First-principles data

[HSE06] Ba₂BiLaO₆ (C2/m, monoclinic), uniaxially strained by -4.5% along [010], zero transverse strain: theoretical smallest valence-to-conduction band gap at the same k-point = 4.149 eV, strain energy = 21.27 meV/atom, uniaxial stress σ (positive in tension) = -9.322 GPa; vs expt.: unstrained Ba2BiLaO6 (C2/m): band gap = 1.6 eV (optical absorption)
[r²SCAN] La8AgAuAl2 (I4/mmm), +4.5% shear strain between [100] and [001]: lowest ω_opt(Γ) (< 0 if imaginary) = 32.92 cm⁻¹
[vdW-DF-cx] Cd2Cu5O7 (R3m) (remark: doubtful: it includes the strain energy of another functional's geometry): E_f = -0.64 eV/atom
[PBEsol] Al₂Au₂S₃Se (Cm, monoclinic), keeping the Au₂Ga₂SeS₃ lattice (remark: without LO-TO splitting): top zone-centre optical mode = 416 cm⁻¹
[LDA] OsP4 (C2221): E_f = -0.43 eV/atom
[HSE06+BSE] NaRbS (P4/nmm, tetragonal): BSE refractive index at 589 nm = 2.230
[PBEsol] Hg₃SeTe₃Zn (Pmm2, orthorhombic), +0.8% (001) biaxial strain (remark: without LO-TO splitting): top zone-centre optical mode = 179 cm⁻¹
[PBEsol+DMFT] BaSrMnWO6 (F-43m): largest persistent d-electron local moment in the paramagnet = 4.791 μB, maximum short-time (τ = 0) d-shell moment = 4.812 μB
[r2SCAN+D3(BJ)-ATM] Ba₂LaSe₆Ta (R3̄, rhombohedral): E_f = -1.80 eV/atom
[r2SCAN+D3(BJ)] monoclinic As2Se3 (P21/c), +1.5% biaxial strain in the (010) plane: cell parameter a = 4.406 Å, unit-cell edge length b = 9.929 Å, c-axis lattice parameter = 12.98 Å, ρ = 4.795 g/cm3, average nearest-neighbor distance = 2.411 Å, shortest Se–neighbor distance in the first coordination shell = 2.394 Å; vs expt.: As2Se3 (P21/c): a = 4.284 Å (X-ray diffraction, on the paper's own axes); unstrained As2Se3 (monoclinic, P21/c): density = 4.85 g/cm³ (single crystal, 293 K)
[HSE06] Cs₃F₅KRb (Cm, monoclinic): theoretical band-gap energy = 7.31 eV
[PET-MAD-S 1.6 (machine-learned potential)] IrSiTa (F4̄3m, cubic), -3% uniaxial strain parallel to [111]: mean atomic volume = 17.2 Å³ per atom; vs expt.: unstrained IrSiTa (Pnma): volume = 14.64 Å³/atom (diffraction)
[AM05] ScZrAl (I4mm): E_f = -0.30 eV/atom
[BEEF-vdW] MoTiSiGe3 (C2): mean atomic volume = 15.3 Å³ per atom
[LDA] Se₈Te₃W (R3̄m, rhombohedral), pressure: 3 GPa: theoretical band-gap energy = 0.00 eV
[PBEsol] AgPSr₂ (R3̄m, rhombohedral): lowest ω_opt(Γ) (< 0 if imaginary) = 66.38 cm⁻¹, κ_l,avg (300 K) = 0.812 W/(m K), in-plane (⊥ c) lattice thermal conductivity at 300 K = 0.872 W/(m K), lattice contribution to the c-axis thermal conductivity at 300 K = 0.693 W/(m K), κ_l,avg (300 K, no isotope scattering) = 0.813 W/(m K)
[r²SCAN] AlMn₂Si (P4/mmm, tetragonal) (remark: doubtful: the cells may be in different spin or electronic states, so their differences needn't come from the stated change): E_f = -0.19 eV/atom
[PBEsol] Mg₂P₂Sr (I4/mmm, tetragonal): lowest ω_opt(Γ) (< 0 if imaginary) = 56.47 cm⁻¹
[r²SCAN] Ba₃InN (Pm3̄m, cubic): DOS near E_F (about ±0.4 eV) = 1.233 states/eV per atom, frequency of the highest optical mode at Γ in the computed cell = 284.6 cm⁻¹
[HISS+SOC] CuHfSn (F4̄3m, cubic): DOS near E_F (about ±0.2 eV) = 0.388 states/eV per atom, Fermi velocity averaged over the Fermi surface = 7.199 10⁵ m/s
[r²SCAN] GeK₂MgSe₄ (I4̄2m, tetragonal), +3.6% (110) biaxial strain, out-of-plane dimension fixed: lowest ω_opt(Γ) (< 0 if imaginary) = 64.61 cm⁻¹, average electronic part of the relative permittivity = 4.484, directionally averaged long-wavelength refractive index = 2.118
[SCAN+rVV10] CsCd4As3 (P4/mmm): theoretical band-gap energy = 0.45 eV
[MN12-SX] Ga5AlP5As (P3m1): theoretical smallest valence-to-conduction band gap at the same k-point = 2.039 eV
[HSE06] CuGe2Te3 (Imm2): mean atomic volume = 25.0 Å³ per atom
[r²SCAN] Cs4Cu3Ag (Pmm2), +2% biaxial strain in the (001) plane: mean atomic volume = 40.4 Å³ per atom
[PET-OMAD-S (machine-learned potential)] CN₂VZr₂ (Imm2, orthorhombic) (remark: without LO-TO splitting): top zone-centre optical mode = 650 cm⁻¹
[r²SCAN] GaGdIr₃Y (R3m, rhombohedral), pressure: 12 GPa: mean atomic volume = 16.9 Å³ per atom
[PBEsol] Br₄Cl₂InRbSn (C2, monoclinic) (remark: without LO-TO splitting): top zone-centre optical mode = 230 cm⁻¹
[Stillinger-Weber (force field)] Zn5S4Te (R3m), at 3 GPa (remark: without LO-TO splitting): top zone-centre optical mode = 468 cm⁻¹
[r²SCAN] BaCl4 (P-1): mean atomic volume = 29.3 Å³ per atom
[r²SCAN] Co₅Ta₃ (Cmmm, orthorhombic): DOS near E_F (about ±0.4 eV) = 0.864 states/eV per atom, frequency of the highest optical mode at Γ in the computed cell = 242.9 cm⁻¹
[rMS-RPBEl] L12 Pt₃Sn, +1% (111) biaxial strain: theoretical band-gap energy = 0.00 eV